Calculated properties

Within PET-OMAD-S (machine-learned potential), MgSnSb2 (I-42d) is found to have a C44 of 25.02 GPa, a Poisson's ratio (Voigt–Reuss–Hill average) of 0.304, a longitudinal acoustic velocity (polycrystalline average) of 3.823 km s⁻¹, a transverse sound velocity vt of the polycrystalline aggregate of 2.028 km s⁻¹ and a Debye temperature (elastic) of 207.6 K.
Within SCAN, Zn2GeSiAs4 (I-4) (remark: doubtful: it includes the strain energy of another functional's geometry) is found to have a formation energy from the elements of -0.22 eV atom⁻¹.
Within DFT-PBEsol, Ta2Nb4Mo5W (Cm) is found to have a N(E) within ~0.4 eV of EF of 0.714 states/eV per atom, a Voigt–Reuss–Hill shear modulus of 83.05 GPa, a Hill Young's modulus EH of 223.3 GPa, a highest Γ-point phonon frequency of the simulation cell of 267.5 cm-1, a ΔE_mix vs. P2/m TaNb2Mo3 and P2/m TaNb2W3 of -0.337 meV per atom and a Poisson's ratio (Voigt–Reuss–Hill average) of 0.345.
Ti3NbPdPt (I4/mmm) was studied in DFT-r2SCAN, where its mean atomic volume equals 16.1 A^3/atom.
Within SevenNet-0 (machine-learned potential), Cd2Sc3InO8 (R-3m) (-1.2% biaxial strain in the (0001) plane) is found to have an E(ε) − E(0) of 2.725 meV per atom and a direction-averaged in-plane stress σip (positive for tension) of -2.690 GPa.
Within vdW-DF, Sr2Mn3As2O2 (I-4m2) (on the lattice of Ba2Mn3As2O2) is found to have a net magnetization of 0.51 Bohr magnetons per atom.
half-Heusler ZrPdGe was studied in DFT-PBEsol (remark: without LO-TO splitting), where its highest-frequency Γ mode without LO–TO splitting equals 219 cm-1.
Within DFT-r2SCAN, BSiPN4 (R3) (remark: without LO-TO splitting) is found to have a highest-frequency Γ mode without LO–TO splitting of 1392 cm-1.
In2Se (P-3m1) (constrained to the In2Te lattice) was studied in r²SCAN-L, where its N(E) within ~0.2 eV of EF equals 0.137 states/eV per atom.
Within DFT-r2SCAN, Sr2Zn2In2Cd3Ga (C2) is found to have a formation energy from the elements of -0.34 eV atom⁻¹.
Rb2ZnCl4 (I4/mmm) was studied in DFT-PBEsol, where its mean atomic volume equals 27.7 A^3/atom. In experiments on Rb2ZnCl4 (Pnma), the volume is 29.95 Å³/atom (diffraction).
Na2LiAg3C6 (R32) (+2.25% uniaxial strain along [11-20]) was studied in DFT-PBEsol, where its lowest zone-centre optic mode frequency (negative when imaginary) equals 33.75 cm-1, its average ε∞ equals 3.825 and its n∞ (orientational average) equals 1.956.
Ba2Cu3S5 (Cmmm) was studied in DFT-PBEsol, where its N(E) within ~0.2 eV of EF equals 0.331 states/eV per atom.
Within DFT-r2SCAN, BaSr2NbSn2O9 (P3m1) (remark: without LO-TO splitting) is found to have a highest-frequency Γ mode without LO–TO splitting of 673 cm-1.
Within DFT (LDA), Hg3Sb2BrCl (P1) is found to have a formation energy from the elements of -0.32 eV atom⁻¹.
Within DFT-PBEsol, WPt3 (Pm-3m) (on the lattice of WNi3) (remark: without LO-TO splitting) is found to have a highest-frequency Γ mode without LO–TO splitting of 302 cm-1.
Within DFT-r2SCAN, In6PSb5 (C222) is found to have a formation energy from the elements of -0.25 eV atom⁻¹.
ZrNi2P2 (P-3m1) was studied in DFT-HSE06, where its N(E) within ~0.2 eV of EF equals 0.607 states/eV per atom.
Within DFT-PBEsol, Ga3AlP2As2 (Pmm2) (1.5 GPa) (remark: doubtful) is found to have a static k value of 12.9.
Within r²SCAN+D3(BJ), vacancy-ordered double perovskite Rb2SnCl6 (Fm-3m) is found to have a static k value of 6.0.
Within DFT-r2SCAN, PdPt5Ag2 (Immm) (uniaxial [001] strain of -0.8%) is found to have a theoretical bandgap of 0.00 eV.
CaSn2Se3 (P-3m1) was studied in DFT-r2SCAN, where its harmonic mean of the directional hole effective masses equals 0.170 m_e.
Within DFT-PBEsol, SnGe2SiS8 (P-4) is found to have a n∞ (orientational average) of 2.447 and a double refraction (ne − no) of 0.080.
Within DFT-HSE06, YPt3P (P4mm) ((001) biaxial strain, ε∥ = -3%, ε⊥ = 0) is found to have a theoretical bandgap of 0.00 eV.
Within DFT-r2SCAN, ScAsO3 (R3m) is found to have a formation energy from the elements of -2.54 eV atom⁻¹.
AgSi (P21/m) was studied in r²SCAN+D3(BJ), where its formation energy from the elements equals 0.33 eV atom⁻¹.
GaInNAs (Pmn21) was studied in PET-MAD-S 1.6 (machine-learned potential), where its mean atomic volume equals 18.8 A^3/atom.
MgYPdAg (R3m) (constrained to the MgLaPdAg lattice) was studied in r²SCAN+D3(BJ), where its theoretical bandgap equals 0.00 eV.
BiIn2SbTe6 (Pm) was studied in r²SCAN+D3(BJ), where its mean atomic volume equals 32.7 A^3/atom.
Within SCAN+rVV10, orthorhombic LaScO3 (Pnma) (+0.8% biaxial strain in the (001) plane) is found to have an E(ε) − E(0) of 1.326 meV per atom and a direction-averaged in-plane stress σip (positive for tension) of 2.259 GPa.
Within PET-OMAD-S (machine-learned potential), hcp Re (P63/mmc) is found to have a mean atomic volume of 14.6 A^3/atom. Experiment gives it a volume of 14.71 Å³/atom (diffraction).
rhombohedral WS2 (under +4.5% shear between [11-20] and [0001]) was studied in HSE06+D3, where its theoretical bandgap equals 1.71 eV. As measured, unstrained WS2 (3R, R3m) has an optical gap of 2.07 eV.